Computed values

* Nb2NiSi2 (P4/mbm): r²SCAN+rVV10 volume per atom 14.2 Å3/atom
* Rb3BiSe4 (I-43m): PET-OMAD-S (machine-learned potential) volume per atom 35.1 Å3/atom
* Pd2Ni4ZnCd5 (I4/mmm): r2SCAN volume per atom 14.9 Å3/atom
* YAlN2 (P3m1), uniaxial strain ε = +1.5% along [1-100]: LDA volume per atom 13.9 Å3/atom
* InB4P5 (Imm2): OFR2 volume per atom 13.8 Å3/atom
* Ta5V2 (R-3m): HSE06 volume per atom 16.7 Å3/atom
* Ta3W2 (R-3m): LDA volume per atom 16.3 Å3/atom
* Sr2K2AsPO8 (Amm2): r2SCAN volume per atom 15.7 Å3/atom
* NiPtAl2 (Fm-3m): EAM (force field) volume per atom 13.8 Å3/atom
* BeZnCd4S6 (Cm): PBEsol volume per atom 21.6 Å3/atom
* Fe2InB2 (Cmmm): rMS-RPBEl (remark: not the ground state) volume per atom 10.4 Å3/atom
* Mo2RhAl9 (P312): PET-MAD-S 1.6 (machine-learned potential) volume per atom 15.0 Å3/atom
* cinnabar-type HgTe: MS-B86bl (remark: doubtful: it relaxed to a cell whose proportions differ from the given one's by over 8%) volume per atom 39.6 Å3/atom [observed: HgTe (F-43m): volume 33.85 Å³/atom (diffraction)]
* Mg3Ca (Fm-3m): PBEsol volume per atom 25.5 Å3/atom
* Cd7HgTe8 (P3m1): PET-MAD-S 1.6 (machine-learned potential) volume per atom 35.3 Å3/atom
* MgCdZnSe3 (Cm): r2SCAN volume per atom 25.9 Å3/atom
* TlOCl (Pmmn): LDA volume per atom 20.0 Å3/atom
* FrRb3I4 (Cmmm): PET-MAD-S 1.6 (machine-learned potential) volume per atom 54.2 Å3/atom
* Al2SnSe (I-42d): r²SCAN+D3(BJ) volume per atom 26.5 Å3/atom
* cubic antiperovskite Ca3SnO, under biaxial strain of +1.5% in the (111) plane: PBEsol volume per atom 22.3 Å3/atom [observed: unstrained Ca3SnO (Pm-3m): volume 22.59 Å³/atom (diffraction)]
* Au2BrI (P-421m), 1 GPa: HSE06+D3(BJ) volume per atom 27.7 Å3/atom
* alpha-AgGaO2, uniaxial strain ε = -2% along [0001]: r2SCAN volume per atom 11.9 Å3/atom [observed: unstrained AgGaO2 (Pna21): volume 13.59 Å³/atom (293 K, diffraction)]
* epsilon-Ti2N (P42/mnm), -2% biaxial strain in the (110) plane: PBEsol volume per atom 11.7 Å3/atom [observed: unstrained Ti2N (P42/mnm): volume 12.37 Å³/atom (diffraction)]
* In6AsPS4 (C2/m): PBEsol volume per atom 21.5 Å3/atom
* LiAgGa2S4 (I-42m): PET-OMAD-S+D3(BJ) (machine-learned potential) volume per atom 19.4 Å3/atom
* FrRbTiCl6 (F-43m): r2SCAN volume per atom 30.3 Å3/atom
* Al4NSb3 (I-42m): r²SCAN+SOC volume per atom 22.9 Å3/atom
* SrGeAs2O8 (C2/m): vdW-DF3-opt1 volume per atom 13.1 Å3/atom
* zinc-blende BeS (F-43m), uniaxial strain ε = +1% along [001]: r2SCAN volume per atom 14.5 Å3/atom
* dhcp Pd (P63/mmc), -0.8% uniaxial strain along [11-20]: HSE12s volume per atom 15.2 Å3/atom [observed: unstrained Pd (Fm-3m): volume 14.75 Å³/atom (diffraction)]
* B1 AlP: PET-OMat-S (machine-learned potential) volume per atom 16.2 Å3/atom
* Ba2Ta2O7 (C2/m): PBEsol volume per atom 19.5 Å3/atom